Simulation summary

Formula; Symmetry; System; Functional; Calculated VBM–CBM gap [eV]; measured
HfSSe; R3m; sheet, 3 layers; GGA-PBEsol; 0.24; -
TiSnS₄ (titanium tin sulfide); Imma; (110)-oriented surface, 7.5 Å film; HSE06 hybrid DFT; 1.40; -
InGaS₂ (indium gallium sulfide); P3̄m1; sheet, 1 layer; HSE06@PBE; 2.83; -
Li3Cl2I; I4/mmm; (110) surface, 13.7 Å film; HSEsol; 5.65; -
Pb6SeTe5; P-3m1; -; GGA-PBEsol; 0.51; -
MgS; P63mc; (10-10) surface, 3.4 Å film; GGA-PBEsol; 3.78; -
ilmenite-type MgGeO3; R-3; -; PW91; 3.66; MgGeO3 (Pbca): optical gap = 5.68 eV (polycrystal, 295 K, diffuse reflectance)
Ni2B; I4/mcm; (100) surface, 9.8 Å film; GGA-PBEsol; 0.00; bulk Ni2B (I4/mcm): band gap = 0 eV (metallic, no gap)
BaMgSi (barium magnesium silicide); P4/nmm; -; WC; 0.00; -
cubic PbCsCl₃; Pm3̄m; -; PBE0; 3.47; -
GeSnSSe; R3m; (112̄0)-oriented surface, 6.0 Å film; GGA-PBEsol; 0.39; -
GaAl₄Sb₅ (gallium aluminum antimonide); Imm2; -; r2SCAN meta-GGA; 1.27; Al0.8Ga0.2Sb (alloy, F-43m): band gap = 1.49 eV (300 K, cast ingot, p-type 8.6e17 to 2.8e18 cm-3, optical)